First-principles data

At the HSE06 level, the (110) surface plane of Al2Pt3La (Cmcm) (6.3 Å thick film) shows a DOS within ~0.2 eV of EF of 0.493 states/eV per atom.
At the HSE06 level, Au substituting for Mg in Mg2C3 (C2/m) (1 in 16) (remark: doubtful: a missing or small moment may come from starting with too little spin, or none) shows a calculated HOMO-LUMO gap of 0.000 eV.
According to PBEsol, RhIrTi4 (P4/mmm) has an enthalpy of formation of -0.68 eV per atom.
According to r2SCAN+SOC, substitutional lanthanum on the tantalum site in MoTaN (P4/nmm) (substituted fraction x = 1/8) has a DOS within ~0.4 eV of EF of 0.261 states/eV per atom.
According to r2SCAN, CoSb2O6 (cobalt(II) antimonate) (P-31m) (remark: not the ground state) has a calculated widest band gap in the vicinity of the Fermi level of 1.189 eV and a calculated HOMO-LUMO gap of 1.189 eV. Experiment gives CoSb2O6 (P42/mnm) an optical gap of 1.82 eV (powder, UV-visible spectroscopy).
According to HSE06, the (11-20) surface plane of GaTi6N (R-3) (11.5 Å thick film) has a calculated band gap of 0.00 eV.
According to PBEsol, Ni3Mo (P6_3/mmc) has an elastic stiffness c33 of 454.8 GPa, an elastic stiffness c44 of 82.98 GPa, a ν (Hill average) of 0.323, a longitudinal wave velocity of the polycrystalline aggregate of 6.306 km/s, a S-wave velocity of the polycrystalline material of 3.224 km/s and a Debye temperature ΘD from the average sound velocity of 476.8 K.
At the PBEsol level, a neutral vacant palladium site (site 1 of 2) in Pd6HfSc (P6_3/mmc) (32-atom supercell) shows a DOS within ~0.4 eV of EF of 0.453 states/eV per atom.
At the EAM (force field) level, Cu3Ni3Ti2 (R32) shows a shear modulus (VRH average) of 18.86 GPa, a Hill Young's modulus EH of 53.42 GPa, an elastic stiffness c11 of 133.5 GPa, an elastic stiffness c12 of 99.53 GPa, an elastic stiffness c13 of 80.77 GPa and an elastic stiffness c33 of 167.5 GPa.
According to HSE06+D3(BJ), an atomically thin sheet of Sn2TaS2Se4 (C2/m) (2 monolayers) has a DOS within ~0.2 eV of EF of 0.105 states/eV per atom.
At the r2SCAN level, a substitutional magnesium atom (site 1 of 2) in 4H-elemental silver (substituted fraction x = 1/48) shows a cell length a of 2.901 Å, a c lattice constant of 9.507 Å, a doped-site bond distance d_avg, averaged over the 12 nearest neighbours of 2.903 Å and a ΔV_atom/V_atom of 0.092 %.
At the HSE06 level, an atomically thin sheet of TaZrHfS6 shows a WF of 5.22 eV.
At the LDA level, the (11-20) surface of ScInAl (P-6m2) (11.6 Å film) (remark: doubtful: it includes the strain energy of another functional's geometry) shows a surface formation energy of 1.15 J/m2.
At the r2SCAN+SOC level, the (11-20) surface plane of MoN2 (molybdenum dinitride) (P-6m2) (11.5 Å thick film) shows a surface formation energy of 3.27 J/m2.
At the r2SCAN level, substitutional lead on the boron site (site 2 of 5) in MgB7 (magnesium heptaboride) (C2/m) (substituted fraction x = 1/56) shows a cell length a of 10.17 Å, a lattice constant b of 10.68 Å, a c lattice constant of 6.084 Å, a doped-site bond distance d_avg, averaged over the 3 nearest neighbours of 2.171 Å and a ΔV_atom/V_atom of 5.303 %.
At the PBEsol level, the (110) surface plane of HfCu2Se3 (C2/m) (7.5 Å thick film) shows a surface formation energy of 0.59 J/m2.
According to HSE06, the (110) surface of IrRhZnGa (F-43m) (4.2 Å film) has a calculated band gap of 0.00 eV.
According to r2SCAN, CoSc2SiGe (C2/m) has an atomic volume of 16.3 Å³/atom.
According to HSE06, substitutional selenium on the bromine site in InSb2O4Br (P4/mmm) (substituted fraction x = 1/4) has a calculated widest band gap in the vicinity of the Fermi level of 0.824 eV, a calculated HOMO-LUMO gap of 0.000 eV, a cell spin magnetic moment of 1 μB and a largest single-site spin moment (m_max) of 0.399 μB.
According to HSE06, a neutral tin antisite on the silicon site (site 4 of 4) in SnSiGe2 (P1) (32-atom supercell) has a calculated widest band gap in the vicinity of the Fermi level of 0.651 eV and a calculated HOMO-LUMO gap of 0.651 eV.
At the PBEsol level, substitutional lead on the copper site (site 1 of 2) in AlInCu2O4 (Pmma) (substituted fraction x = 1/8) shows a calculated HOMO-LUMO gap of 0.000 eV.
According to LDA, the (10-11) surface plane of Cr6Ti7 (R-3m) (4.1 Å thick film) has a DOS within ~0.2 eV of EF of 1.620 states/eV per atom.
At the AM05 level, Al4CuRuW2 (Pmm2) shows a DOS within ~0.4 eV of EF of 0.540 states/eV per atom.
According to LDA, a (010) film of Pb3Sn2Se5 (about 9 Å thick ({100} on the underlying cubic axes), with Zn for the outermost Sn) has an electron affinity (EA) of 4.54 eV.
At the HSE06 level, the neutral lithium interstitial in LaBrI2 (P2_1/m) (32-atom supercell) shows a calculated HOMO-LUMO gap of 0.000 eV.
At the rev-vdW-DF2 level, the (010) surface of Bi3SeS3 (P21/m) (9.6 Å film) shows a WF of 4.26 eV.
At the PBEsol+DMFT level, ZnAgTi4 (P4/mmm) shows a calculated band gap of 0.00 eV.
According to HSE06, substitutional antimony on the sulfur site (site 3 of 3) in MoW3S3Te5 (P1) (substituted fraction x = 1/6) has a calculated widest band gap in the vicinity of the Fermi level of 0.269 eV and a calculated HOMO-LUMO gap of 0.000 eV.
According to r2SCAN+rVV10, AlCoTa4 (P4/mcc) has a DOS within ~0.4 eV of EF of 0.778 states/eV per atom.
At the HSE06+D3 level, Te substituting for S (site 1 of 4) in SbS2 (C2/m) (6.25% Te) (remark: doubtful: the cells may differ in a second way, such as a distortion that only some of them made, so their differences needn't come from the stated change) shows a cell length a of 15.38 Å, a lattice constant b of 4.050 Å, a c lattice constant of 12.02 Å, a doped-site bond distance d_avg, averaged over the 3 nearest neighbours of 2.947 Å and a ΔV_atom/V_atom of 7.629 %.
At the r2SCAN level, the (110) surface plane of Ni5Rh4Cr4 (I4/m) (6.5 Å thick film) shows an average distance from each atom to its closest neighbor of 2.463 Å, a film thickness (nucleus to nucleus) of 5.934 Å and a minimum interatomic distance of 2.445 Å.
At the PBEsol+DMFT level, Ru3VTe6 (R-3) shows a largest lasting magnetic moment of any d shell in the paramagnetic regime of 0.457 μB, an instantaneous d-shell moment (maximum over sites) of 1.972 μB and a QP mass enhancement of 1.266.